Simulation summary

Ag2NiO2Se2Sr2 in No. 139 by DFT (r2SCAN) => E_f -1.5 eV/atom
chromium antimonate in No. 109, start: HSE06 by G₀W₀@HSE06 => QP energy gap E_g from HSE06-based G0W0 3.30 eV, smallest direct QP gap between same-spin bands from one-shot GW on HSE06 3.93 eV, spin splitting of the conduction band edge (HSE06+G0W0) 0.00 eV, VBM exchange splitting ΔE_ex (G₀W₀/HSE06) 0.00 eV
Al2NiTa5 in No. 140 by DFT (r2SCAN) => atomic volume 16 Å³ per atom
potassium ferrate(V) in No. 31 by a learned potential, on a structure that the potential relaxed and DFT didn't => MLIP-relaxed volume (no DFT relaxation) 19.72 Å³ per atom, MLIP formation energy (MLIP-relaxed structure, no DFT relaxation) -1.506 eV/atom, ΔE_MLIP vs. competing phases (MLIP-relaxed, not DFT-relaxed) 74 meV/atom [lab value: K3FeO4 (Pnma): volume = 17.15 Å³/atom (diffraction)]